DFT results

Ba2Sc2O5 (space group Pbam) / r2SCANh / theoretical direct band gap: 4.06 eV / calculated density: 5.27 g/cm³ / decomposition energy (negative if stable): 20 meV per atom
SrSiF6 (space group R-3m) / HSE06 / theoretical direct band gap: 10.07 eV
NaGe2N3 (space group Cmc21) / HSE06 / theoretical direct band gap: 4.13 eV
AgAlSnTe4 (space group I-4) / HSE06 / theoretical direct band gap: 1.61 eV
BaP3 (space group C2/m) / HSE06 / theoretical direct band gap: 1.33 eV
Ba2NiH5 (space group I4mm) / r2SCAN / theoretical direct band gap: 0.47 eV / theoretical band-gap energy (incl. SOC): 0.40 eV
CdCl2 (space group R-3m) / HSE06 / theoretical direct band gap: 5.04 eV / theoretical band-gap energy (incl. SOC): 4.83 eV [experiment: band gap 6.4 eV (single crystal, near-normal-incidence reflectance)]
HfV3O9 (space group Cc) / HSE06 / theoretical direct band gap: 2.24 eV / calculated density: 3.56 g/cm³ / decomposition energy (negative if stable): 41 meV per atom